diamond-cubic germanium in Fd3̄m, No. 227 was studied in PBEsol, where its atomic volume equals 24 Å^3/atom. Experiment gives it a volume of 22.64 Å³/atom (298 K, diffraction). InAl₅P₆ in Pmm2, No. 25 was studied in GFN1-xTB (tight binding), where its bulk modulus equals 70 GPa. Ga₂AlP₂Sb in P3m1, No. 156 was studied in PBE (remark: doubtful), where its arithmetic mean of the Voigt and Reuss shear moduli equals 31.87 GPa, its Young's modulus E in the Hill approximation equals 81.56 GPa, its elastic constant C11 equals 101.4 GPa, its elastic constant C12 equals 47.92 GPa, its elastic constant C13 equals 30.34 GPa and its elastic constant C33 equals 135.8 GPa. A sheet of CuS (on the lattice of FeS) was studied in LDA, where its density of states N(E) averaged over approximately EF ± 0.2 eV equals 0.926 states/eV per atom. Within PBEsol, ordered Sn₀.₁₂₅Si₀.₃₇₅Ge₀.₅ in P3m1, No. 156 (+1% biaxial strain in the (11-20) plane, other dimensions held) is found to have an average nearest-neighbor distance of 2.444 Å, a distance from tin to the closest atom in its first coordination shell of 2.533 Å and a first-shell Sn bond distance (max.) of 2.606 Å. Ru2Cl3Br3 in Pm (+1% biaxial strain in the (001) plane) was studied in PBE+D3(BJ), where its cell length a equals 6.359 Å, its unit-cell parameter b equals 5.789 Å, its lattice parameter c equals 10.79 Å, its mass density equals 4.585 g/cm^3, its average nearest-neighbor distance equals 2.414 Å and its distance from ruthenium to the closest atom in its first coordination shell equals 2.361 Å. Within PBE, ZrWSe₅ in I4mm, No. 107 (at 3 GPa) (remark: doubtful) is found to have a density of states N(E) averaged over approximately EF ± 0.2 eV of 0.537 states/eV per atom. zinc silicon nitride in R3m, No. 160 was studied in PBE+D3(BJ), where its orientationally averaged effective hole mass (harmonic average) equals 0.581 mₑ. Li6MnV2F18 in P1 was studied in PBE+U, where its formation energy from the elements equals -3.1 eV per atom. Within PBE, ordered Na₀.₅Li₀.₅C in C2/c, No. 15 (remark: doubtful) is found to have a CBM effective mass of 0.91 mₑ. FePtNi₂ in Fm3̄m, No. 225 was studied in EAM (force field), where its arithmetic mean of the Voigt and Reuss shear moduli equals 60.29 GPa, its Young's modulus E in the Hill approximation equals 164.8 GPa, its elastic constant C11 equals 235.4 GPa, its elastic constant C12 equals 190.7 GPa, its elastic constant C44 equals 114.0 GPa and its isotropic Poisson ratio (VRH) equals 0.366. hcp cobalt was studied in TPSS, where its density of states N(E) averaged over approximately EF ± 0.2 eV equals 0.869 states/eV per atom, its spin polarization near EF equals -67.47 % and its largest local spin magnetic moment μ_spin equals 1.750 μB. When Co (P63/mmc) is measured, the ordered moment is 1.71 μB (powder, for Co).